Calculated properties

r2SCAN gives tetragonal YVO4 [No. 141] a stiffness matrix element C11 of 252 GPa, a stiffness matrix element C12 of 49.3 GPa, a stiffness matrix element C13 of 88.1 GPa, a stiffness matrix element C33 of 321 GPa, a stiffness matrix element C44 of 49.2 GPa and a stiffness matrix element C66 of 17.6 GPa. When it is measured, the C11 is 244.5 GPa (zircon, 300 K, ultrasonic), the C12 is 48.9 GPa, the C13 is 81.2 GPa, the C33 is 313.7 GPa (zircon, 300 K, ultrasonic), the C44 is 48.3 GPa and the C66 is 16.2 GPa (zircon, 300 K, ultrasonic). r2SCAN gives GdN [Fm-3m] a stiffness matrix element C11 of 312 GPa, a stiffness matrix element C12 of 82.7 GPa and a stiffness matrix element C44 of 113 GPa.